Calculated properties

Experimentally, MgSiN2 (Pna21) has a band gap of 5.6 eV (X-ray emission and absorption). According to HSE06@PBE, MgSiN₂ (R3m, rhombohedral) has a calculated bandgap energy of 2.8 eV.

According to SevenNet-0 (machine-learned potential), Ni₉PtFeMn (P4mm, tetragonal) has an isotropic shear modulus μ (Hill approximation) of 59.66 GPa, an isotropic Young's modulus in the Voigt–Reuss–Hill (VRH) scheme of 162.8 GPa, a C11 of 246.0 GPa, a C12 of 174.0 GPa, a C13 of 178.1 GPa and a C33 of 241.6 GPa.

At the GGA-PBEsol level, LaScAl2O6 (I-42m) shows a calculated direct band gap of 3.099 eV.

According to r²SCAN, TiWSi₂ (Pmc2₁, orthorhombic) (biaxially strained by +3% in the (001) plane) has an average DOS within approximately ±0.2 eV of the Fermi level of 0.636 states/eV per atom.

According to GGA-PBE, SnHgEu₄S₆ (P3̄m1, trigonal) has a magnetic moment of 2.3 Bohr magnetons per atom.

In the lab, InCuTe2 (I-42d) shows a formation enthalpy of -107.1 kJ/mol. According to PET-OMat-S (machine-learned potential), CuAu-ordered InCuTe₂ (P4̄m2, tetragonal) has a ΔHf of -0.3 eV/atom.

At the RPBE level, MnS (P6₃/mmc, hexagonal) shows a magnetic moment of 0.0 Bohr magnetons per atom.

According to rev-vdW-DF2, 1T-TiSe2 (P-3m1) has an average DOS within approximately ±0.2 eV of the Fermi level of 0.314 states/eV per atom and an average vF of 4.174 10⁵ m/s.

At the DFT-LDA level, ordered Ga₀.₇₅Al₀.₂₅N (P3m1, trigonal) (biaxially strained by +0.5% in the (0001) plane) shows a hole conductivity effective mass (directional harmonic mean) of 0.605 m₀, an E_strain of 0.720 meV atom⁻¹ and a direction-averaged in-plane stress σip (positive for tension) of 2.269 GPa.

At the GGA-PBEsol level, stannite Cu2HgGeS4 (I-42m) (+2.25% biaxial strain in the (001) plane) (remark: without LO-TO splitting) shows an ω_max(Γ) of 357 cm^-1.

According to PET-MAD-S 1.6+D3(BJ) (machine-learned potential), ordered GaP₀.₆As₀.₄ (R3m, rhombohedral) (biaxially strained by +2.4% in the (0001) plane) has an E_strain of 12.22 meV atom⁻¹ and a direction-averaged in-plane stress σip (positive for tension) of 3.784 GPa.

According to HSE03, ordered Sn₀.₂₅Ge₀.₇₅Se (Pm, monoclinic) has a calculated direct band gap of 1.189 eV.

At the GGA-PBEsol level, ordered Hf₀.₅Ti₀.₅Ge (Pmma, orthorhombic) (uniaxial strain ∥ [001]: -1.2%) shows a maximum first-shell Ti–neighbour separation r_max of 3.070 Å and an average lateral strain of 0.298 %.

According to SevenNet-0 (machine-learned potential), Al₂CuCo (P4/mmm, tetragonal) (uniaxial strain ∥ [100]: -0.75%) has an E_strain of 0.170 meV atom⁻¹ and an axial stress under uniaxial loading (tensile positive) of -0.583 GPa.

According to GGA-PBEsol, NbInS₄ (I4̄, tetragonal) (remark: without LO-TO splitting) has an ω_max(Γ) of 418 cm^-1.

At the WC level, NbCoO₄ (Cmmm, orthorhombic) (at 5 GPa) shows an average DOS within approximately ±0.2 eV of the Fermi level of 0.334 states/eV per atom.

At the AM05 level, Pt₆GeSi₂ (P31m, trigonal) (biaxially strained by +2.25% in the (0001) plane) (remark: doubtful: the cell's symmetry or starting geometry may have kept it from a lower structure) shows an average DOS within approximately ±0.2 eV of the Fermi level of 0.184 states/eV per atom.

At the DFT-LDA level, CuAu-ordered In₀.₅Ga₀.₅Sb shows a V/N of 31 Å³ per atom.

At the GGA-PBEsol level, Ni₃Pd₂Co (C2, monoclinic) (uniaxial strain ∥ [001]: -3%) shows a maximum first-shell Ni–neighbour separation r_max of 2.842 Å and an average lateral strain of 1.177 %.

At the GGA-PBEsol level, In₂B₂P₃As (Pmm2, orthorhombic) (biaxially strained by -0.75% in the (100) plane) shows a unit-cell edge length a of 3.586 Å, a b lattice parameter of 7.204 Å, a c lattice constant of 5.557 Å, a density of 4.847 g/cm³, a mean NN distance of 2.164 Å and a shortest In–neighbor distance in the first coordination shell of 2.467 Å.

At the GGA-PBEsol level, MnFe2Ni3 (P4/mmm) (-1% biaxial strain in the (001) plane) shows a V/N of 11 Å³ per atom.

According to GGA-PBEsol, Mg5Zn2O7 (I4/mmm) (-2.4% uniaxial strain along [001]) has a calculated direct band gap of 3.260 eV.

According to GGA-PBEsol, CoFe₂ (Fmmm, orthorhombic) (biaxially strained by +1.5% in the (010) plane) has a V/N of 11 Å³ per atom.

At the SevenNet-l3i5 (machine-learned potential) level, Ga₃ScMg₂O₈ (R3̄m, rhombohedral) shows a C44 of 57.83 GPa, a ν_VRH of 0.309, a longitudinal wave speed cL in a polycrystal of 7.245 km s⁻¹, a transverse sound velocity vt of the polycrystalline aggregate of 3.807 km s⁻¹ and a Debye temperature (elastic) of 567.3 K.

According to GGA-PBEsol, Ga2PSb (R3m) has a V/N of 24 Å³ per atom.

At the r²SCAN level, ordered Mg₀.₅Cd₀.₅Ge₀.₅Si₀.₅O₃ (R3, rhombohedral) (biaxially strained by -3% in the (0001) plane) shows a V/N of 10 Å³ per atom.

When PbCsCl3 (Pm-3m) at ambient pressure is measured, the C44 is 5.04 GPa (by ultrasound). When PbCsCl3 (cubic perovskite, Pm-3m) at ambient pressure is measured, the Poisson's ratio is 0.373 (323 K, Hill average of single-crystal constants, pulse ultrasonic elastic constants), the longitudinal speed of sound is 2.594 km/s (single crystal, 323 K, isotropic Hill average from single-crystal elastic constants, ultrasonic pulse), the transverse speed of sound is 1.166 km/s (single crystal, 323 K, isotropic Hill average from single-crystal elastic constants, ultrasonic pulse) and the Debye temperature is 119 K (323 K, from elastic constants, from Hill average velocities, pulse ultrasonic elastic constants). At the GGA-PBE level, cubic perovskite PbCsCl₃ (at 2 GPa) shows a C44 of 4.91 GPa, a ν_VRH of 0.342, a longitudinal wave speed cL in a polycrystal of 3.260 km s⁻¹, a transverse sound velocity vt of the polycrystalline aggregate of 1.599 km s⁻¹ and a Debye temperature (elastic) of 163.8 K.

According to GGA-PBEsol, SiO2 (P1) (-1.2% biaxial strain in the (001) plane) has an E_strain of 1.535 meV atom⁻¹ and a direction-averaged in-plane stress σip (positive for tension) of -0.976 GPa.

According to r²SCAN, HfSnO4 (Pmma) (-4.5% biaxial strain in the (100) plane) has a V/N of 19 Å³ per atom.

At the HSE06@PBE level, ordered CdSe₀.₅Te₀.₅ (P3m1, trigonal) shows a calculated bandgap energy of 0.9 eV.

According to DFT-LDA, PtSi (P6₃/mmc, hexagonal) has an average DOS within approximately ±0.2 eV of the Fermi level of 0.354 states/eV per atom and an average vF of 8.765 10⁵ m/s.

According to PBE+D4, ordered Cs₀.₂₅K₀.₇₅ (Fm3̄m, cubic) (remark: without LO-TO splitting) has an ω_max(Γ) of 65 cm^-1.